Simulation summary

## Hf2GeS4Se2 (Cm), -1% uniaxial strain along [010]
vdW-DF results
volume: 25.5 Å³ per atom

## Ca-Zn-Al-In compound Ca3ZnAl3In2 (P-62m)
SevenNet-0 (machine-learned potential) results
volume: 23.6 Å³ per atom

## Sc2MnRu2Sn (P-3m1)
r2SCAN results
volume: 16.7 Å³ per atom

## Au-Al compound AuAl (P63/mmc)
vdW-DF2 results
volume: 20.8 Å³ per atom

## alpha-iron disilicide, -1.6% biaxial strain in the (001) plane
HISS results
volume: 11.5 Å³ per atom
experiment: unstrained FeSi2 (P4/mmm): volume 12.88 Å³/atom (diffraction)

## cadmium indium selenide (I-42m)
PET-OMAD-S+D3(BJ) (machine-learned potential) results
volume: 26.5 Å³ per atom

## Hf3Ge3N8 (R-3m)
r2SCAN+D3(BJ)-ATM results
volume: 11.6 Å³ per atom

## Sn6SiO8 (F-43m)
r2SCAN results
volume: 18.5 Å³ per atom
experiment: Sn6SiO8 (P63mc): volume 18.77 Å³/atom (diffraction)

## molybdenum trifluoride (C2/m)
rVV10 results
volume: 12.1 Å³ per atom
experiment: MoF3 (Pm-3m): volume 14.81 Å³/atom (diffraction)

## potassium sodium rubidium selenide (KNaRb2Se2) (P4mm)
r2SCAN results
volume: 36.3 Å³ per atom

## Hg-Au-Cu compound Hg2AuCu (P4/mmm)
MS0 results
volume: 17.4 Å³ per atom

## LiNbO3-type magnesium metastannate
PET-OMAD-S (machine-learned potential) results
volume: 11.2 Å³ per atom

## K3AuSeS (R3c)
r2SCAN results
volume: 33.2 Å³ per atom

## Ba2SnBiO6 (Fm-3m)
PBEsol results
volume: 15.3 Å³ per atom

## CdCN2 (R-3m)
LDA results
volume: 12.5 Å³ per atom
experiment: volume 13.10 Å³/atom (diffraction)

## Ga4PSb3 (Cm), -2.4% biaxial strain in the (001) plane
CHGNet 0.3.0 (machine-learned potential) results
volume: 26.6 Å³ per atom

## scandium lead tin oxide (Sc2PbSnO6) (R3)
HSE06 results
volume: 13.0 Å³ per atom

## Ga2Al2N3P (P3m1), -0.8% biaxial strain in the (0001) plane
HSE06 results
volume: 12.6 Å³ per atom

## C15 LaNi2
r2SCAN results
volume: 16.3 Å³ per atom
experiment: volume 16.29 Å³/atom (diffraction)

## CdSiN2 (I-42d), at 6 GPa
PET-OMAD-S+D3(BJ) (machine-learned potential) results
volume: 11.2 Å³ per atom

## tetragonal palladium oxide, +3% uniaxial strain along [001]
LAK results
volume: 13.3 Å³ per atom
experiment: unstrained PdO (P42/mmc): volume 12.23 Å³/atom (diffraction)

## Ba4O3F2 (C2/m)
r2SCAN results
volume: 23.4 Å³ per atom

## NaAgSe (Cmme)
MACE-MPA-0 (machine-learned potential) results
remark: doubtful: it relaxed to a cell whose proportions differ from the given one's by over 8%
volume: 28.3 Å³ per atom

## Ca-La-Pd-Zn compound Ca3LaPd2Zn4 (C2)
r2SCAN results
volume: 22.1 Å³ per atom